* PbGeSi2O8 [Pm]: PET-OMAD-S+D3(BJ) (machine-learned potential) bulk modulus 220 GPa
* fluorite cadmium difluoride [Fm-3m, cubic]: DFT-PBE bulk modulus 94 GPa; vs experimental value: bulk modulus 105.4 GPa (fluorite, 295 K, adiabatic, ultrasonic pulse)
* antiperovskite Sc3BIn [Pm-3m]: PET-OMAD-S (machine-learned potential) bulk modulus 75 GPa
* bcc wolfram: DFT-PBE bulk modulus 304 GPa; vs experimental value: bulk modulus 312 GPa
* ordered InTe0.5Se0.25S0.25 [P3m1, trigonal]: PBE+D3(BJ) bulk modulus 27 GPa
* magnesium germanium nitride [R-3m, rhombohedral]: DFT-PBE bulk modulus 185 GPa
* MoAl [Cmmm]: MACE-MPA-0 (machine-learned potential) bulk modulus 199 GPa
* zincblende gallium bismide [F-43m, cubic]: PET-OMAD-S (machine-learned potential) bulk modulus 39 GPa
* MoMnB8 [P2/m]: SevenNet-l3i5 (machine-learned potential) bulk modulus 230 GPa
* rocksalt niobium(III) nitride: PET-MAD-S 1.6 (machine-learned potential) bulk modulus 251 GPa; vs experimental value: bulk modulus 292 GPa (single crystal, from measured single-crystal elastic constants)
* pyrochlore Lu2Zr2O7 [Fd-3m, cubic]: MACE-MPA-0 (machine-learned potential) bulk modulus 166 GPa
* Ga4AlBSb6 [Cm]: MACE-MPA-0 (machine-learned potential) bulk modulus 54 GPa
* TiSiN2O [Cc, monoclinic]: DFT-PBEsol bulk modulus 108 GPa
* Al4TeSe2S [P3m1]: PET-MAD-S 1.6+D3(BJ) (machine-learned potential) bulk modulus 30 GPa
* ScAgSTe [Pmm2]: DFT-PBEsol bulk modulus 54 GPa
* C15 TaV2 [Fd-3m]: DFT-r2SCAN bulk modulus 208 GPa; vs experimental value: bulk modulus 194 GPa (C15, 298 K)